Computed values

formula	symmetry	case	theory	remark	highest optical phonon frequency at Γ [cm⁻¹]	experiment
Al3Mo8B	P422	-	HSE06	without LO-TO splitting	562	-
zinc molybdate	P21/c	-1.5% (001) biaxial strain	GGA-PBEsol	without LO-TO splitting	1000	unstrained ZnMoO4 (P2/c): highest zone-centre phonon = 878 cm⁻¹ (powder, FT-Raman)
Al3BP2As2	Pmm2	-	PET-OMAD-S (machine-learned potential)	without LO-TO splitting	597	-
VSiGe	P3212	-	GGA-PBEsol	without LO-TO splitting	365	-
ordered In0.2Ga0.8P	R3m	-	GFN1-xTB (tight binding)	without LO-TO splitting	368	-
Heusler GaNi2Nb	-	-	N12	without LO-TO splitting	204	-
BiAuS2	R-3m	-0.75% (0001) biaxial strain	WC	without LO-TO splitting	391	-
KIn4	I4/mmm	-	HSEsol	without LO-TO splitting	173	-
Cu2SiO3	Cmc21	+1.6% (100) biaxial strain	r²SCAN+D3(BJ)	without LO-TO splitting	1113	-
CoTeI	Pmmn	under an applied pressure of 1 GPa	rVV10	without LO-TO splitting	235	-
SnTi2	Cmmm	-	GGA-PBEsol	without LO-TO splitting	278	-
YGa2AlN4	Pm	-	SevenNet-l3i5 (machine-learned potential)	without LO-TO splitting	757	-
VW2CN2	C2	at 15 GPa	GGA-PBEsol	without LO-TO splitting	774	-
Zr3MgN	Pmmm	-1.2% [100] uniaxial strain	HSE06	without LO-TO splitting	603	-
PbNiO3	R-3	-	r²SCAN	without LO-TO splitting	691	-
MoInO4	Cmmm	-	PET-OMat-S (machine-learned potential)	without LO-TO splitting	736	-
CaTaIr2Al	I-4m2	-	PET-OMat-S (machine-learned potential)	without LO-TO splitting	315	-
Sn2ZnCuBa2	P-6m2	-	PET-OMAD-S (machine-learned potential)	without LO-TO splitting	189	-
tantalum monocarbide	Cmcm	-	GGA-PBEsol	without LO-TO splitting	616	-
calcium perrhenate	P-3m1	lattice parameters set to CaMn2O8 values	PET-OMat-S+D3(BJ) (machine-learned potential)	without LO-TO splitting	1032	-
arsenopyrite-type iridium pernitride	-	-	CHGNet 0.3.0 (machine-learned potential)	doubtful; without LO-TO splitting	814	-
RuCoNi2Si8	P4/mmm	-	PET-OMat-S (machine-learned potential)	without LO-TO splitting	408	-
SnIn2ZnO6	R3	-	r²SCAN	without LO-TO splitting	635	-
Ca3CdO4	Pmmm	-	vdW-DF2	without LO-TO splitting	435	-
MgGa2GeN4	I-42m	-1.5% uniaxial strain along [001], other dimensions held	BEEF-vdW	without LO-TO splitting	689	-
fluorine	P63/m	under an applied pressure of 4 GPa	HSE06+D3	without LO-TO splitting	1110	-
Ga2La3	I4/mmm	-3% (001) biaxial strain	r²SCAN	without LO-TO splitting	133	-
ordered Mg0.2Zn0.8O	C2/m	-	r²SCAN	without LO-TO splitting	530	-
LiCd2GaO4	I-42m	on the lattice of LiZn2GaO4	GGA-PBEsol	without LO-TO splitting	698	-
Mo2Ta	Fd-3m	-	HSE06	without LO-TO splitting	370	-
La3AlO	Pm-3m	+1.12% shear strain between [110] and [001]	GGA-PBEsol	without LO-TO splitting	372	-
Pd2Pt3	P-3m1	lattice parameters set to Pt3Au2 values	r²SCAN	without LO-TO splitting	161	-